Computed values

GdNa3O3 in #221 | HSE06 | volume 14.8 Å³ per atom
RbBiF6 in P63/mmc | HSE06 | theoretical least direct gap 5.63 eV
Pd2LuGd2 in #148 | r2SCAN | net moment 0.00 μB per atom
Al9O3N7 in #160 | r2SCAN | density 3.39 g/cm³ | energy above competing phases 76 meV/atom | cohesive energy 5.91 eV/atom [measured: Al9O3N7 (27R, R-3m): density = 3.306 g/cm³ (calculated from lattice parameters)]
Lu2Sc5Cr3N10 in C2 | HSE06+D3 | theoretical least direct gap 1.67 eV | density 6.80 g/cm³
AlCaSiF in #129 | r2SCAN | energy of formation -1.77 eV per atom
Pt6NiHo2 in #166 | r2SCAN (remark: 4f moments left out) | net moment 0.00 μB per atom
RbAu in Pm-3m, compare: elements | RPBE | volume in RPBE 42.51 Å³ per atom | formation energy in RPBE -0.364 eV per atom [measured: volume = 34.64 Å³/atom (diffraction)]